Computed values

According to WC, cubic GaPdRhMn (F-43m) (remark: doubtful: it includes the strain energy of another functional's geometry) has an energy of formation of -0.47 eV/atom.
According to GGA-PBEsol, tetragonal InSnO4 (I-4m2) has a volume of 14.5 Å³/atom.
At the HSE level, tetragonal AlMo2Ti3 (P4/mmm) (at a pressure of 8 GPa) shows a computed band gap of 0.00 eV.
According to MS2, TiN (Pm-3m) (remark: doubtful: it includes the strain energy of another functional's geometry) has an energy relative to the WC type structure of 733.5 meV/atom.
Experimentally, unstrained MgGeO3 (C2/c) has a volume of 10.88 Å³/atom (293 K, diffraction). At the rigid-ion Morse (force field) level, MgGeO3 (Pbca) (-0.75% biaxial strain in the (001) plane) shows a volume of 11.9 Å³/atom.
According to EAM (force field), orthorhombic WTa7 (Cmmm) has a volume of 17.7 Å³/atom.
According to rev-vdW-DF2+U, triclinic C10H22MnN4O16P4 (P-1) has a net moment of 0.09 μB/atom.
At the GW (G₀W₀@HSE06) level, MgIn2Se2Te2 (C2) shows a computed band gap of 2.35 eV.
At the MACE-MPA-0 (machine-learned potential) level, tetragonal CoScC2 (P4/nmm) shows an energy of formation of -0.39 eV/atom.
According to B3PW91, monoclinic SnHf2Se6 (C2/m) has a computed smallest direct gap of 1.802 eV.
At the GGA-PBEsol level, orthorhombic CdCu2GeSe2Te2 (Fmm2) shows a density of states within about 0.2 eV of the Fermi level of 0.067 states/eV per atom.
According to HSE, hexagonal Fe2LaGe (P63/mmc) (remark: doubtful: the cell isn't fully relaxed) has a net moment of 1.29 μB/atom.
At the HSE level, hexagonal HfTi2C (P63/mmc) shows a computed band gap of 0.00 eV.
According to r²SCAN, TaCu2Al5 (I4/mmm) (at 6 GPa) has a density of states within about 0.2 eV of the Fermi level of 0.330 states/eV per atom, a shear modulus (Hill average) of 53.27 GPa, a Young's modulus (Hill average) of 143.5 GPa, an elastic constant C11 of 253.0 GPa, an elastic constant C12 of 86.55 GPa and an elastic constant C13 of 153.3 GPa.
At the optB88-vdW level, CsCl-type AlPd ((001) biaxial strain, ε = -0.8%) (remark: doubtful: the k-mesh, or the interpolation on it, may be too coarse) shows a volume of 14.6 Å³/atom.
At the rVV10 level, monoclinic C20H12F2N4O4 (C2/c) ((100) biaxial strain, ε = +1.5%) shows a longest distance from N to its first shell of neighbours of 1.355 Å and a strain normal to the (100) plane of -1.835 %.
At the HSE level, trigonal Ge2Si5C (P3m1) (at a pressure of 12 GPa) shows a density of states within about 0.2 eV of the Fermi level of 0.069 states/eV per atom.
According to r²SCAN, MoIr7 (P-6m2) (on the lattice of MoCo7) has a shear modulus (Hill average) of 388.2 GPa, a Young's modulus (Hill average) of 1040 GPa, an elastic constant C11 of 1746 GPa, an elastic constant C12 of 773.8 GPa, an elastic constant C13 of 722.7 GPa and an elastic constant C33 of 1779 GPa.
At the WC level, monoclinic Ti2MnSe4 (C2/m) (ferromagnetic alignment) shows a volume of 19.3 Å³/atom.
According to PET-OMat-S (machine-learned potential), orthorhombic V2Zr4Ge5 (Ibam) has an energy of formation of -0.70 eV/atom.
According to GGA-PBEsol, Cu2Ni3Sn2 (C2/m) has an energy of formation of 0.07 eV/atom.
According to r²SCAN, orthorhombic SnCdPb2Te4 (Cccm) (uniaxial [100] strain of -1.6%) has a longest distance from Sn to its first shell of neighbours of 3.179 Å and a mean transverse strain of 0.488 %.
Experimentally, unstrained Ga2Ru (Fddd) has an optical gap of 0.85 eV (300 K, direct). According to QSGW, orthorhombic Ga2Ru (Fddd) (under biaxial strain of +1% in the (001) plane, other dimensions fixed) has a computed band gap of 0.59 eV.
According to r2SCAN+SOC, orthorhombic W13Cu3 (Amm2) has a density of states within about 0.4 eV of the Fermi level of 0.632 states/eV per atom.